VMnIrRh (space group Pmmm) was studied in r²SCAN (remark: doubtful; without LO-TO splitting), where its highest zone-center phonon equals 256 cm-1.
rhombohedral intermetallic Sc4Ir2Tl (space group R-3m) was studied in PET-OMAD-S (machine-learned potential) (remark: without LO-TO splitting), where its highest zone-center phonon equals 274 cm-1.
hexagonal intermetallic LaAuPb (space group P63mc) (sheared by +1.5% between the [1-100] and [0001] axes) was studied in r²SCAN (remark: without LO-TO splitting), where its highest zone-center phonon equals 138 cm-1.
CaHgAs (space group C2/m) was studied in SevenNet-l3i5+D3(BJ) (machine-learned potential) (remark: without LO-TO splitting), where its highest zone-center phonon equals 184 cm-1.
Within r2SCAN+rVV10, monoclinic HfWS2Se2 (space group Cm) (remark: without LO-TO splitting) is found to have a highest zone-center phonon of 345 cm-1.
Within PET-OMAD-S (machine-learned potential), Ga2AlAs2Sb (space group P3m1) (remark: without LO-TO splitting) is found to have a highest zone-center phonon of 357 cm-1.
C24H15BiF6O8S8 (space group P-1) was studied in rVV10 (remark: without LO-TO splitting), where its highest zone-center phonon equals 3134 cm-1.
orthorhombic carbon dioxide (space group Pbcn) (-1.5% isotropic strain within the (100) plane) was studied in rVV10 (remark: without LO-TO splitting), where its highest zone-center phonon equals 2311 cm-1. In experiments on CO2 (alpha-CO2 (cubic), Pa-3), the highest zone-centre phonon is 2344 cm⁻¹ (film, 65 K, infrared transmission spectroscopy).
Within PBEsol, orthorhombic iridium palladium silicide IrPdSi2 (space group Pmc21) (remark: without LO-TO splitting) is found to have a highest zone-center phonon of 428 cm-1.
Within HSE06, tetragonal strontium niobium oxide Sr2NbO4 (space group I4/mmm) (remark: without LO-TO splitting) is found to have a highest zone-center phonon of 636 cm-1.
orthorhombic yttrium cobalt nickel silicide Y2Co3NiSi4 (space group C222) was studied in PET-OMat-S (machine-learned potential) (remark: without LO-TO splitting), where its highest zone-center phonon equals 400 cm-1.
Within SevenNet-l3i5 (machine-learned potential), TiWN (space group P4/nmm) (remark: without LO-TO splitting) is found to have a highest zone-center phonon of 745 cm-1.
Within r²SCAN, orthorhombic Ca2LaPt2PdGa3 (space group Amm2) (remark: without LO-TO splitting) is found to have a highest zone-center phonon of 229 cm-1.
Ga7AlTe3Se5 (space group P3m1) was studied in MACE-MPA-0+D3(BJ) (machine-learned potential) (remark: without LO-TO splitting), where its highest zone-center phonon equals 366 cm-1.
rhombohedral MgAl2SiO6 (space group R-3) was studied in MACE-MPA-0 (machine-learned potential) (remark: without LO-TO splitting), where its highest zone-center phonon equals 785 cm-1.
orthorhombic cobalt copper oxide CoCuO4 (space group Cmmm) was studied in MACE-MPA-0 (machine-learned potential) (remark: without LO-TO splitting), where its highest zone-center phonon equals 579 cm-1.